DFT results

Task: estimate the PBE0 result for a neutral vacancy on the Te sublattice (V_{Te}) (next to 3 Cd and 1 Mg) in CdMgTe2 (R3m, No. 160) (28-atom cell).
Answer: computed largest energy gap near the Fermi level 2.972 eV and computed highest occupied to lowest unoccupied eigenvalue gap 2.972 eV

Task: estimate the GGA-PBE result for tetragonal AISe.
Answer: atomic volume 28.8 Å^3/atom
Experimentally, it has a volume of 27.27 Å³/atom (diffraction).

Task: estimate the HSE06@PBE result for the (110) surface of 3C-SiC (F-43m) (12.3 Å film, hydrogen-capped).
Answer: computed smallest valence-to-conduction band gap at the same k-point 2.768 eV
As measured, bulk SiC (cubic, F-43m) has a smallest direct gap of 6.0 eV (300 K).

Q: What does r²SCAN give for boron nitride (BN) (Fmm2, No. 42)?
A: The computed electronic band gap is 3.90 eV.
In the lab, BN (phase not stated) shows a band gap of 6.4 eV (300 K, indirect).

Task: estimate the GGA-PBEsol result for Nb2ScYO8 (P2, No. 3).
Answer: CBM effective mass 1.93 m_0

Q: What does r²SCAN give for a (111) thin film of iridium (Ir) (about 11 Å thick, with Rh for the outermost Ir)?
A: The electron work function is 5.07 eV.

Task: estimate the GGA-PBE result for Pd3Mg3Sn2 (Pmm2).
Answer: unit cell dimension a 4.424 Å, cell parameter along the b axis 6.257 Å and c 5.333 Å

Q: What does PBE+D3(BJ) give for an ultrathin sheet of alpha-tin(II) oxide (5 layers)?
A: The electron affinity (EA) is 3.99 eV.
As measured, SnO (P4/nmm) has an electron affinity of 3.8 eV (printed film about 4 nm thick, UPS).

Task: estimate the GGA-PBEsol result for IrWO5 (Amm2).
Answer: electronic DOS in a window of about ±0.4 eV centered on the Fermi energy 0.300 states/eV per atom

Q: What does SCAN give for Co3Pt2Cu3Al8 (Pmm2)?
A: The electronic DOS in a window of about ±0.4 eV centered on the Fermi energy is 0.295 states/eV per atom, the spin polarization P close to the Fermi level is -1.43 % and the maximum spin magnetic moment on a single atom is 0.951 μ_B.

Q: What does GGA-PBEsol give for the (0001) surface of Ga3NO3 (P63/m) (6.2 Å film)?
A: The VBM depth below vacuum is 6.32 eV.

Q: What does PET-OMAD-S (machine-learned potential) give for a Zr dopant on a Sc site (Zr_{Sc}) in scandium orthotantalate (ScTaO4) (Pnc2, No. 30) (1 in 4)?
A: The substitutional energy is 0.71 eV.

Q: What does LAK give for a Sr dopant on a Ce site (Sr_{Ce}) in LaCeH4 (R-3m, No. 166) (25% Sr) (remark: doubtful: the cells may be in different spin or electronic states, so their differences needn't come from the stated change)?
A: The electronic DOS in a window of about ±0.4 eV centered on the Fermi energy is 0.325 states/eV per atom, the spin polarization P close to the Fermi level is 18.89 %, the total spin magnetic moment of the cell is 3.889 μ_B and the maximum spin magnetic moment on a single atom is 1.062 μ_B.

Task: estimate the PET-OMat-S (machine-learned potential) result for VWCo2Si2 (Pmc21).
Answer: modulus of rigidity (Hill average) 124.8 GPa, VRH-averaged elastic modulus E 317.4 GPa, Hill-averaged Poisson ratio 0.272, longitudinal sound speed in the polycrystalline material 6.591 km/s, transverse wave speed c_T in a polycrystalline solid 3.689 km/s and Debye temperature derived from elastic moduli 529.0 K

Task: estimate the PBE+D3(BJ) result for a neutral vacancy on the Nb sublattice (V_{Nb}) in WNbS4 (P-6m2, No. 187) (24-atom cell, from the pure elements).
Answer: defect formation enthalpy ΔH_f 5.77 eV

Q: What does GGA-PBE give for GaScAl2N4 (Pm)?
A: The atomic volume is 11.8 Å^3/atom.

Task: estimate the PBE+D3 result for the orthorhombic dicadmium stannate (010) surface (5.1 Å film) (remark: doubtful: it includes the strain energy of another functional's geometry).
Answer: surface energy γ 1.09 J/m²

Task: estimate the MACE-MPA-0 (machine-learned potential) result for sodium bismuth disulfide (NaBiS2) (R-3m, No. 166).
Answer: atomic volume 24.5 Å^3/atom

Task: estimate the PET-OMat-S (machine-learned potential) result for a Ti dopant on a Zr site (Ti_{Zr}) in MoZrN2 (P3m1, No. 156) (1 in 9).
Answer: substitutional energy -0.32 eV

Task: estimate the GGA-PBEsol result for a Ga dopant on a Co site (Ga_{Co}) in NiCo2RuSi8 (P4/mmm, No. 123) (1 in 4).
Answer: electronic DOS in a window of about ±0.4 eV centered on the Fermi energy 0.274 states/eV per atom

Q: What does HSE give for SiGe (P2/m, No. 10)?
A: The computed largest energy gap near the Fermi level is 1.179 eV and the computed highest occupied to lowest unoccupied eigenvalue gap is 1.179 eV.
In experiments on Si0.5Ge0.5 (alloy, amorphous), the optical gap is 1.43 eV (film, hydrogenated a-Si,Ge:H, about 50 at.% Ge, magnetron sputtered, Tauc plot).

Task: estimate the PBE+D3(BJ) result for Ga4SeS3 (P3m1, No. 156).
Answer: computed largest energy gap near the Fermi level 1.353 eV and computed highest occupied to lowest unoccupied eigenvalue gap 1.353 eV

Q: What does r²SCAN+D3(BJ) give for TaSTe (R3m, No. 160)?
A: The atomic volume is 23.2 Å^3/atom.

Q: What does r²SCAN give for NiAs-type chromium(II) telluride?
A: The net magnetization is 1.95 Bohr magnetons per atom.
As measured, it has a saturation moment per atom of 1.25 μB.

Q: What does LDA give for MnMoO4 (P2/c) (remark: not the ground state)?
A: The atomic volume is 9.5 Å^3/atom.
Experimentally, MnMoO4 (C2/m) has a volume of 14.23 Å³/atom (diffraction).

Q: What does r²SCAN give for Sn2CdCaO6 (R3, No. 146)?
A: The directional harmonic mean hole mass ⟨1/m_h*⟩⁻¹ is 2.198 m_0 and the mixing enthalpy with respect to R-3 CaSnO3 and R-3 CdSnO3 is -4.930 meV/atom.

Q: What does HSE06@PBE give for antifluorite dipotassium hexachloroplatinate (Fm-3m, No. 225)?
A: The computed electronic band gap is 3.14 eV.

Task: estimate the GGA-PBE result for the NbZrHfN3 (010) surface (Imm2, No. 44) (6.7 Å film).
Answer: surface energy γ 1.41 J/m²

Task: estimate the PBE0@PBE result for a (110) slab of disilicon dinitride oxide (Si2N2O) (Cmc21, No. 36) (4.7 Å film).
Answer: computed electronic band gap 5.60 eV

Task: estimate the LDA result for a sheet of O1-CoO2 (P-3m1) (1 layer).
Answer: computed electronic band gap 0.00 eV

Q: What does r²SCAN give for a neutral vacancy on the O sublattice (V_{O}) in aurous oxide in the cuprite structure (24-atom cell)?
A: The average outward relaxation of the first-neighbor shell around the defect is -0.364 Å and the maximum host-atom displacement is 0.364 Å.

Q: What does r²SCAN+rVV10 give for a (110) thin film of cesium hexabromoplatinate(IV) (Cs2PtBr6) (about 8 Å thick, with I for the outermost Br)?
A: The electron affinity (EA) is 4.83 eV.